DFT results

At the r²SCAN+D4 level, GaAl₄B₃P₈ (space group Cm, #8) (remark: doubtful: it includes the strain energy of another functional's geometry) shows a formation enthalpy of -0.37 eV atom⁻¹.
According to r²SCAN+rVV10, AgAlS₂ (space group P3m1, #156) has a volume of 18.1 Å³/atom. When it is measured, the volume is 18.14 Å³/atom (diffraction).
According to HSE, Ti4CoCu8Al3 (space group P4/mmm) (remark: doubtful: the cell isn't fully relaxed) has a magnetization M of 0.40 μB/atom.
According to GGA-PBEsol, Y₂Ni₄AlGe₃ (space group P4̄m2, #115) (uniaxial [100] strain of +3%) has a volume of 15.7 Å³/atom.
At the r²SCAN+D3(BJ) level, SnIBr₂ (space group C2/m, #12) (-3% (001) biaxial strain) shows an elastic strain energy of 5.445 meV atom⁻¹ and an average in-plane stress (tensile positive) of -0.723 GPa.
According to LAK, TiW2AlC2 (space group P63/mmc) has a mean density of states in a window of roughly ±0.4 eV centred on E_F of 0.410 states/eV per atom.
According to GGA-PBEsol, MgPdNiIn (space group F4̄3m, #216) has a lowest Γ-point phonon frequency excluding acoustic modes (imaginary reported as negative) of 118.5 cm-1.
At the r²SCAN+SOC level, RbPbCl₃ (space group R3̄c, #167) shows an effective mass of electrons of 0.33 m₀.
According to DFT-LDA, La₂STeH₂ (space group P3̄m1, #164) has a volume of 19.1 Å³/atom.
According to r²SCAN+rVV10, ordered VS₀.₅Se₁.₅ (space group Pmn2₁, #31) (-1.5% (001) biaxial strain) has a volume of 19.7 Å³/atom.
According to r²SCAN, CuAlTe2 (space group I-42d) (-0.75% uniaxial strain along [001]) has a computed minimum direct band gap of 1.668 eV. Measurements on unstrained CuAlTe2 (I-42d) find a band gap of 2.06 eV.
At the HSE level, ZrTa₆Nb₂ (space group P3̄m1, #164) shows a computed bandgap energy of 0.00 eV.